crystal	symmetry	system	measured	functional	remark	result
MgAu6	P4/mmm	In substituting for Au (8-fold site), 1 in 24	-	HISS	-	density of states within about 0.4 eV of the Fermi level 0.245 states/eV per atom
CuNiLa₂Si₄	Amm2	Cu_Si⁰ defect (site 1 of 4), 32-atom simulation cell	-	DFT (PBEsol)	-	density of states within about 0.4 eV of the Fermi level 0.384 states/eV per atom
HgNa₃F₆	R3	Cuᵢ⁰ defect, 30-atom simulation cell	-	r2SCAN meta-GGA	-	density of states within about 0.4 eV of the Fermi level 0.031 states/eV per atom; spin polarisation near the Fermi level -22.63 %; net spin moment of the cell 2 μB; largest spin moment on one atom 1.194 μB
Ag₄Pd₂Ca	I4/mmm	-	-	optPBE-vdW	-	density of states within about 0.4 eV of the Fermi level 0.346 states/eV per atom
B20 AlPt	-	-	-	OFR2	-	density of states within about 0.4 eV of the Fermi level 0.199 states/eV per atom
Pd₁₄MnMg	P4/mmm	Vac_Pd⁰ defect (site 4 of 5), 32-atom simulation cell	-	DFT (PBEsol)	-	density of states within about 0.4 eV of the Fermi level 1.236 states/eV per atom; spin polarisation near the Fermi level 4.83 %; largest spin moment on one atom 3.950 μB
Nb₃S	C2	-	-	vdW-DF-C09	-	density of states within about 0.4 eV of the Fermi level 0.649 states/eV per atom
VNb₃TaN₅	P3m1	-	-	r2SCAN meta-GGA	-	density of states within about 0.4 eV of the Fermi level 0.146 states/eV per atom
FeCu₃S₄	I-42m	Sb_Fe defect, substituted fraction x = 1/4	-	DFT (PBEsol)	-	density of states within about 0.4 eV of the Fermi level 0.536 states/eV per atom; spin polarisation near the Fermi level 17.20 %; net spin moment of the cell 8.745 μB; largest spin moment on one atom 2.579 μB
Ga₅Mg₆N	R-3c	Si_Ga defect (10-fold site), substituted fraction x = 1/10	-	HSE06 hybrid DFT	-	density of states within about 0.4 eV of the Fermi level 0.249 states/eV per atom
Al₁₂Mo₂NbTi	I4/mmm	Vac_Mo⁰ defect, 32-atom simulation cell	-	DFT (PBEsol)	-	density of states within about 0.4 eV of the Fermi level 0.299 states/eV per atom
Ti₂WSiC₄	P3m1	Cr_W defect, substituted fraction x = 1/4	-	r2SCAN+rVV10	doubtful: the average over energy may be far from the value at the Fermi level itself, and can even change the other way	density of states within about 0.4 eV of the Fermi level 0.240 states/eV per atom; spin polarisation near the Fermi level -7.44 %
rock-salt NpSb	-	-	ordered moment = 2.5 μB (polycrystal, for Np)	HISS	-	density of states within about 0.4 eV of the Fermi level 0.925 states/eV per atom; spin polarisation near the Fermi level 76.94 %; largest spin moment on one atom 3.447 μB
In₈AuPd₆	R-3	Vac_Pd⁰ defect, 30-atom simulation cell	-	HSE06 hybrid DFT	-	density of states within about 0.4 eV of the Fermi level 0.327 states/eV per atom
ZnCuAs	F-43m	Ga_Zn defect, substituted fraction x = 1/8	-	HSE06 hybrid DFT	-	density of states within about 0.4 eV of the Fermi level 0.187 states/eV per atom
AgAu₄La₂Ge₃	P-4m2	Ge_Au⁰ defect (site 2 of 3), 30-atom simulation cell	-	DFT (PBEsol)	-	density of states within about 0.4 eV of the Fermi level 0.398 states/eV per atom
Zn₂Ru₂CaB	P4/mmm	Cu_Ru defect, substituted fraction x = 1/8	-	HSE06 hybrid DFT	-	density of states within about 0.4 eV of the Fermi level 0.296 states/eV per atom
Mo₂Ti₂CN₃	P3m1	-	-	HSE06 hybrid DFT	-	density of states within about 0.4 eV of the Fermi level 0.242 states/eV per atom; spin polarisation near the Fermi level 5.09 %; largest spin moment on one atom 0.367 μB
NbZrCN	P3m1	Hf_Zr defect (site 3 of 3), 16.7% Hf doping	-	TASK	-	density of states within about 0.4 eV of the Fermi level 0.238 states/eV per atom
Cu₂NiCo	P3m1	Al_Ni defect (next to 6 Cu and 6 Ni), 25% Al doping	-	DFT (PBEsol)	-	density of states within about 0.4 eV of the Fermi level 0.702 states/eV per atom; spin polarisation near the Fermi level -32.30 %; net spin moment of the cell 7.332 μB; largest spin moment on one atom 1.694 μB
SnAg₂	P-62m	Zn_Ag defect (13-fold site), substituted fraction x = 1/18	-	DFT (PBEsol)	-	density of states within about 0.4 eV of the Fermi level 0.317 states/eV per atom
VIr2TeSe5	Cm	-	-	N12	-	density of states within about 0.4 eV of the Fermi level 0.570 states/eV per atom; spin polarisation near the Fermi level 23.29 %; largest spin moment on one atom 1.239 μB
MgPd14Sb	P4/mmm	Cd substituting for Pd (site 1 of 5), 1 in 28	-	vdW-DF-cx	-	density of states within about 0.4 eV of the Fermi level 1.073 states/eV per atom
Cu₅NiCo₂	Pmm2	-	-	DFT (PBEsol)	-	density of states within about 0.4 eV of the Fermi level 0.786 states/eV per atom; spin polarisation near the Fermi level -40.42 %; largest spin moment on one atom 1.617 μB